First-principles data

## MoCu3 [P63/mmc]
TM results
remark: doubtful: it includes the strain energy of another functional's geometry
formation energy: 0.35 eV per atom

## ordered Hf0.5Zr0.5C [P-3m1, No. 164]
SOGGA results
formation energy: -0.87 eV per atom

## AlInCu2S2Se2 [P1, No. 1]
HSE06 hybrid DFT results
formation energy: -0.75 eV per atom

## Ba5In intermetallic [P4/mmm, No. 123]
HSE06 hybrid DFT results
remark: doubtful: it includes the strain energy of another functional's geometry
formation energy: -0.16 eV per atom

## rubidium gold chloride RbAuCl4 [C2/c, No. 15]
MACE-MPA-0 (machine-learned potential) results
formation energy: -1.07 eV per atom
experiment: formation enthalpy = -614 kJ/mol, or -1.06 eV/atom (isoperibol solution calorimetry)

## scandium yttrium gallium nitride Sc2Y2GaN5 [R-3m, No. 166]
r²SCAN+SOC results
remark: doubtful: it includes the strain energy of another functional's geometry
formation energy: -1.61 eV per atom

## ScMn2Al4 [I4/mmm]
MACE-MPA-0 (machine-learned potential) results
formation energy: -0.34 eV per atom

## WV4C5 [P3m1]
rMS-RPBEl results
formation energy: 0.04 eV per atom